DFT results

rMS-RPBEl predicts that Ba3As2Bi [P-62m, hexagonal] has a volume of 40 Å³/atom. PBEsol gives Ti2VTe4 [P-1, triclinic] (+1.6% biaxial strain in the (001) plane) a volume of 23 Å³/atom. HSE06 predicts that Sc5Hf3C8 [R-3m, rhombohedral] has a volume of 13 Å³/atom. rev-vdW-DF2 gives HfRuFeGe [F-43m] a volume of 14 Å³/atom. r²SCAN predicts that CsRbV2N4 [F-43m, cubic] (-3.6% biaxial strain in the (001) plane) has a volume of 17 Å³/atom. LDA predicts that Mg3Sn3S2Te4 [P4mm, tetragonal] has a volume of 26 Å³/atom. rigid-ion Morse (force field) predicts that B-type Sc2O3 [C2/m] (at 6 GPa) has a volume of 11 Å³/atom. In the lab, Sc2O3 (Ia-3) at ambient pressure shows a volume of 11.80 Å³/atom (diffraction). PET-MAD-S 1.6 (machine-learned potential) gives WMo2NbO8 [P2/m, monoclinic] a volume of 11 Å³/atom. r²SCAN gives In4Hf2GeO12 [P1, triclinic] a volume of 12 Å³/atom. r²SCAN+D3(BJ) gives C2H5N11O2 [P-1, triclinic] (at 1.5 GPa) a volume of 9 Å³/atom. In the lab, C2H5N11O2 (P-1) at ambient pressure shows a volume of 10.44 Å³/atom (153 K, diffraction). PBEsol predicts that Ta3NbFe4Co4Ga4 [P-43m, cubic] has a volume of 13 Å³/atom. HSE06 gives CdZn2SeTe2 [P3m1, trigonal] a volume of 29 Å³/atom. SevenNet-l3i5 (machine-learned potential) gives LiAlTi2O6 [Pmm2, orthorhombic] (remark: doubtful: it relaxed to a cell whose proportions differ from the given one's by over 8%) a volume of 14 Å³/atom. HSE06 predicts that Sr2Ni6Sn [C2/m] (+1% uniaxial strain along [100]) has a volume of 17 Å³/atom. PBEsol gives zinc-blende GaSb [F-43m] (-1.6% biaxial strain in the (001) plane) a volume of 28 Å³/atom. PET-OMAD-S+D3(BJ) (machine-learned potential) gives CsSnBiBr6 [P312] (remark: doubtful: it relaxed to a cell whose proportions differ from the given one's by over 8%) a volume of 38 Å³/atom.